formula & space group & system & method & remark & result & experiment \\
\hline
GeSe & - & Al substituting for Ge in a sheet, 11.1% Al & r²SCAN & - & height between the outermost atoms 1.513 Å; mean distance from the doped site to its 3 nearest neighbours 2.302 Å; change in area per atom 2.955 % & - \\
Ti4C3O & No. 65 & Ge_C (site 2 of 2), 1 in 12 & PBEsol & - & substitution energy 3.67 eV & - \\
Ag2HgSiSe3Te & No. 8 & Br_Se (site 2 of 2), 1 in 12 & r²SCAN & - & substitution energy 0.20 eV & - \\
Au3Cu & No. 59 & - & r²SCAN & - & energy of formation -0.01 eV per atom & Au3Cu (phase not stated): formation enthalpy -16.1 kJ/mol (298 K) \\
Pd2AuSn4 (110) & No. 12 & 3.7 Å film & vdW-DF-cx & doubtful: it includes the strain energy of another functional's geometry & surface energy 0.92 J/m² & - \\
In4Ga3As3Sb4 & No. 1 & Te_As (next to 4 In), 1 in 6 & TM & doubtful: it includes the strain energy of another functional's geometry & substitution energy 0.33 eV & - \\
Li4Nb4S7O & No. 8 & - & MACE-MPA-0+D3(BJ) (machine-learned potential) & - & volume 14.6 Å³ per atom & - \\
ordered Sn0.5Si0.5C3 & No. 82 & - & HSE06 & - & volume 8.7 Å³ per atom & - \\
K3BP2 & C2/c & - & HSE06 & - & lattice constant a 9.451 Å; lattice constant b 8.907 Å; lattice constant c 8.926 Å & a = 9.362, b = 8.894, c = 9.013 Å (on the paper's own axes) \\
SnWMoS6 & No. 8 & atomically thin sheet, 2 layers & HSE06+D3 & - & mean distance to the nearest neighbour 2.409 Å; height between the outermost atoms 10.16 Å; mean spacing of the layers 6.355 Å & - \\
LiHFeAsO5 & No. 2 & Cd_Li, 1 in 4 & r²SCAN & not the ground state & net spin moment of the cell 19 μB; largest spin moment on one atom 4.008 μB & - \\
güggenite (MgCu2O3) & - & P_Mg, 1 in 8 & N12 & - & density of states within about 0.4 eV of the Fermi level 0.448 states/eV per atom & - \\
RbIn5S8 & No. 12 & As_S (site 4 of 4), 1 in 16 & HSE06 & - & theoretical gap between filled and empty levels 1.024 eV; net spin moment of the cell 1 μB; largest spin moment on one atom 0.391 μB & - \\
ZrTa2NbN4 & No. 99 & - & TM & - & density of states within about 0.2 eV of the Fermi level 0.416 states/eV per atom & - \\
Ag2SiSeTe2 & Cmc21 & - & GW (G0W0 from r²SCAN) & - & theoretical band gap 1.16 eV & - \\
Fe9Se4S4 & No. 139 & - & PBEsol & doubtful: the cell and its end members may not have kept one structure & energy of mixing from Fe9Se8 and Fe9S8 in the Fm-3m structure 9.128 meV/atom & - \\